Computed values

formula  symmetry  system  theory  mean atomic volume [Å³ per atom]  lab value
Tl2Ga2SbBi3  Pm, no. 6  -2.4% biaxial strain in the (001) plane  PBEsol  27.7  -
CuPt7  Fm-3m, no. 225  -0.5% uniaxial strain along [110]  GFN1-xTB (tight binding)  16.8  unstrained CuPt7 (Fm-3m): volume = 14.77 Å³/atom (diffraction)
3R-copper indium oxide  -  -  PBE  14.5  volume = 13.60 Å³/atom (diffraction)
Ti3IrSi4  Pm, no. 6  -0.75% uniaxial strain along [100]  PET-MAD-S 1.6 (machine-learned potential)  14.3  -